First-principles data

[r²SCAN+SOC] tetragonal Sr₂Pd₄As₃Sb [P-4m2]: average volume per atom = 20.8 A^3/atom
[r2SCAN] rhombohedral Cd₆ZnS₂Se₅ [R3m], -3.6% biaxial strain in the (0001) plane: average volume per atom = 25.9 A^3/atom
[AM05] TiHg [P4/nmm]: net magnetic moment μ = 0.12 μB per atom
[PBEsol] hexagonal W₂Se₃Te [P-6m2] (remark: doubtful): reciprocal of the direction-averaged inverse hole effective mass = 0.694 m₀
[PET-OMat-S+D3(BJ) (machine-learned potential)] monoclinic Sb₂Ga₂S₅Se [C2]: bulk modulus B = 35 GPa
[HISS] tetragonal SrMnPb [P4/nmm] (remark: not the ground state): net magnetic moment μ = 1.63 μB per atom
[PET-OMat-S (machine-learned potential)] tetragonal MnNiSn₄ [P4/mmm] (remark: not the ground state): average volume per atom = 21.5 A^3/atom
[MACE-MPA-0 (machine-learned potential)] Ru3Al2Si [Cmmm], +4.5% biaxial strain in the (100) plane: average volume per atom = 14.0 A^3/atom
[PBEsol] β-MoB [Cmcm], -1.6% uniaxial strain along [010]: average volume per atom = 10.1 A^3/atom; vs expt.: unstrained MoB (I41/amd): volume 10.23 Å³/atom (diffraction)
[PBEsol] In4SbSe3 [I4/mmm], +1% biaxial strain in the (001) plane, other dimensions held: electronic density of states near the Fermi level (within about 0.2 eV) = 0.366 states/eV per atom, total energy per atom referenced to zero strain = 2.038 meV per atom, avg. in-plane stress (+ = tension) = 1.325 GPa
[PBEsol] orthorhombic Nb₃C₂N [Immm]: computed electronic band gap = 0.00 eV
[PBEsol] tetragonal CoAuSn [I4/mmm], at 6 GPa: average volume per atom = 16.1 A^3/atom
[PET-MAD-S 1.6+D3(BJ) (machine-learned potential)] trigonal Ca₂Al₂Se₅ [P-3m1]: Hill-averaged shear modulus GH = 21.09 GPa, aggregate Young's modulus Y (VRH) = 53.54 GPa, elastic stiffness coefficient c11 = 83.24 GPa, elastic stiffness coefficient c12 = 29.79 GPa, elastic stiffness coefficient c13 = 18.58 GPa, elastic stiffness coefficient c33 = 56.76 GPa
[EV93] tetragonal Na₂AlH₅ [P4/mmm], +3.6% biaxial strain in the (110) plane: E_onset (α = 10 μm⁻¹) = 5.208 eV, 589 nm reflectivity = 6.998 %, n(589 nm) = 1.719, extinction coefficient k at 589 nm = 0.000, n(193 nm) = 2.513, extinction coefficient k at 193 nm = 0.901
[vdW-DF2] monoclinic ZrW₂TaC₄ [C2/m]: electronic density of states near the Fermi level (within about 0.2 eV) = 0.295 states/eV per atom
[PBEsol] tetragonal Co₂Ir₄GaAl [P4/mmm]: density = 15.59 g/cm^3, average nearest-neighbor distance = 2.570 Å, cell length a = 4.198 Å, c-axis lattice parameter = 5.942 Å, mean distance between the cobalt site and the 8 closest atoms = 2.572 Å
[r²SCAN+D3(BJ)] monoclinic Lu₂Br₅ [P2₁/m], +3% uniaxial strain along [010]: cell length a = 7.861 Å, b = 3.920 Å, c-axis lattice parameter = 12.88 Å, density = 6.270 g/cm^3, average nearest-neighbor distance = 2.822 Å, smallest first-neighbour distance of lutetium = 2.771 Å
[HSE06] orthorhombic Mg₄La₄BiAs₃O₂ [Amm2], on the lattice of Mg4La4BiSb3O2: electronic density of states near the Fermi level (within about 0.4 eV) = 0.386 states/eV per atom
[HSE06] tetragonal Ta₂MnPd₉ [I4/mmm], +2.4% uniaxial strain along [100], other dimensions held (remark: not the ground state): computed electronic band gap = 0.00 eV
[WC] cubic TaRhCoZn [F-43m], +2.4% biaxial strain in the (110) plane: electronic density of states near the Fermi level (within about 0.2 eV) = 0.846 states/eV per atom, mean carrier speed at the Fermi energy = 2.577 10⁵ m/s, total energy per atom referenced to zero strain = 13.37 meV per atom, avg. in-plane stress (+ = tension) = 6.047 GPa
[BLYP] monoclinic W₂O₅ [C2/c], -3% biaxial strain in the (001) plane: electronic density of states near the Fermi level (within about 0.4 eV) = 0.328 states/eV per atom
[optB88-vdW] trigonal PbGe₁₄Si [P3m1]: computed electronic band gap = 0.00 eV
[r2SCAN] KHg4Bi3 [P4/mmm], -4.5% biaxial strain in the (001) plane: total energy per atom referenced to zero strain = 16.13 meV per atom, avg. in-plane stress (+ = tension) = -1.262 GPa
[HSE06] zincblende CdSe [F-43m], +2.25% uniaxial strain along [111]: average volume per atom = 29.3 A^3/atom; vs expt.: unstrained CdSe (P63mc): volume 28.05 Å³/atom (diffraction)
[PBEsol] monoclinic Sr₁₂Si₃GeO₄ [Pm], +3% uniaxial strain along [001]: reciprocal of the direction-averaged inverse hole effective mass = 0.155 m₀, total energy per atom referenced to zero strain = 4.701 meV per atom, uniaxial stress (tension positive) = 1.969 GPa
[r2SCAN] cubic CaCe₂O₄ [Fd-3m]: formation enthalpy = -3.47 eV per atom
[r2SCAN] orthorhombic InSbO₄ [Cmmm]: Hill-averaged shear modulus GH = 83.88 GPa, aggregate Young's modulus Y (VRH) = 219.0 GPa, Poisson's ratio νH in the Hill approximation = 0.305, longitudinal wave velocity of the polycrystalline aggregate = 6.664 km s⁻¹, isotropic aggregate VS = 3.527 km s⁻¹, Debye temperature ΘD from the average sound velocity = 508.0 K
[PBEsol] triclinic Na₂Ba₂UO₂S₄ [P-1], +3.6% uniaxial strain along [001]: average volume per atom = 23.0 A^3/atom; vs expt.: unstrained Na2Ba2UO2S4 (P-1): volume 22.92 Å³/atom (100 K, diffraction)
[PBEsol] cubic Ca₆AlFeO₂ [Fm-3m] (remark: doubtful): net magnetic moment μ = 0.13 μB per atom
[PBEsol] langasite-type Sr₃Al₃Si₂NbO₁₄: bulk modulus B = 102 GPa
[MACE-MPA-0 (machine-learned potential)] wurtz-kesterite Ag₂ZnSiS₄: average volume per atom = 21.5 A^3/atom
[r²SCAN+rVV10] tetragonal Y₂CoPt₃Si₄ [P-4m2]: electronic density of states near the Fermi level (within about 0.2 eV) = 0.386 states/eV per atom, spin polarization near EF = 7.19 %, largest atomic spin magnetic moment = 1.139 μ_B